First-principles data

DFT (PBEsol) predicts that a neutral Hf vacancy defect (Vac_Hf) in FeB-type hafnium monosilicide (32-atom cell) has an electronic density of states near the Fermi level (within about 0.4 eV) of 0.357 states/eV per atom.
DFT (PBEsol) gives Al substituting for Ni in ZrNi4As2 in P42/mnm (6.25% Al) an electronic density of states near the Fermi level (within about 0.4 eV) of 0.654 states/eV per atom.
DFT (PBE) predicts that a neutral Co-on-Ge antisite in Ti4Co7Ge6 in Im-3m (34-atom cell) has an electronic density of states near the Fermi level (within about 0.4 eV) of 0.685 states/eV per atom, a near-E_F spin polarization of 2.90 %, a total spin moment per cell of 2.854 Bohr magnetons and a largest on-site spin moment of 1.534 Bohr magnetons.
LAK gives TaTi3Si4 in Pmmm, orthorhombic an electronic density of states near the Fermi level (within about 0.4 eV) of 0.519 states/eV per atom.
DFT (PBE) gives a neutral Ni vacancy defect (Vac_Ni) in FeNiN in P4/mmm, tetragonal (24-atom cell) an electronic density of states near the Fermi level (within about 0.4 eV) of 0.919 states/eV per atom, a near-E_F spin polarization of -31.63 %, a total spin moment per cell of 19.73 Bohr magnetons and a largest on-site spin moment of 2.293 Bohr magnetons.
LAK predicts that aluminum (Al) in Fm-3m, cubic has an electronic density of states near the Fermi level (within about 0.4 eV) of 0.386 states/eV per atom, a direction-averaged Drude plasma frequency of 12.33 eV and a ρ_0λ averaged over transport directions of 5.382 10⁻¹⁶ Ω m². When it is measured, the plasma energy is 14.76 eV (Drude parameter) and the product of resistivity and mean free path is 7.6 10⁻¹⁶ Ω m² (single crystal, by Fuchs' model, residual resistivity against thickness).
DFT (PBE) predicts that Ta-site Zr (Zr_Ta) (site 1 of 3) in Ta3NbN4 in Pm, monoclinic (8.33% Zr) has an electronic density of states near the Fermi level (within about 0.4 eV) of 0.316 states/eV per atom.
r2SCAN meta-GGA gives In2Ga2PSb3 in R3m an electronic density of states near the Fermi level (within about 0.4 eV) of 0.075 states/eV per atom.
r2SCAN meta-GGA gives FeCo6Pt7 in P4/mmm, tetragonal an electronic density of states near the Fermi level (within about 0.4 eV) of 0.795 states/eV per atom, a near-E_F spin polarization of -61.75 % and a largest on-site spin moment of 3.260 Bohr magnetons.
r2SCAN meta-GGA gives Al-site Pb (Pb_Al) in TiCo4Al in F-43m, cubic (1 in 4) an electronic density of states near the Fermi level (within about 0.4 eV) of 0.981 states/eV per atom, a near-E_F spin polarization of -42.25 % and a largest on-site spin moment of 1.488 Bohr magnetons.
DFT (PBE) predicts that Ga-site Al (Al_Ga) (site 1 of 3) in Lu2CoGa8 in P4/mmm, tetragonal (6.25% Al) has an electronic density of states near the Fermi level (within about 0.4 eV) of 0.349 states/eV per atom.
DFT (PBE) gives a nanosheet of YNbSe6 an electronic density of states near the Fermi level (within about 0.4 eV) of 0.319 states/eV per atom.
DFT (PBEsol) predicts that C-site N (N_C) (next to 6 Hf) in HfNbAlC in P-3m1, trigonal (1 in 8) has an electronic density of states near the Fermi level (within about 0.4 eV) of 0.336 states/eV per atom.
r2SCAN meta-GGA gives Ti-site vanadium in titanium aluminide (TiAl) in P-3m1, trigonal (1 in 18) an electronic density of states near the Fermi level (within about 0.4 eV) of 0.758 states/eV per atom.
vdW-DF-C09 predicts that PtNiSi in F-43m has an electronic density of states near the Fermi level (within about 0.4 eV) of 0.440 states/eV per atom.
r2SCAN meta-GGA predicts that Li-site Ga (Ga_Li) in lithium iron arsenide (LiFeAs) in P4/nmm, tetragonal (25% Ga) has an electronic density of states near the Fermi level (within about 0.4 eV) of 0.587 states/eV per atom, a near-E_F spin polarization of -23.47 %, a total spin moment per cell of 8.332 Bohr magnetons and a largest on-site spin moment of 2.165 Bohr magnetons.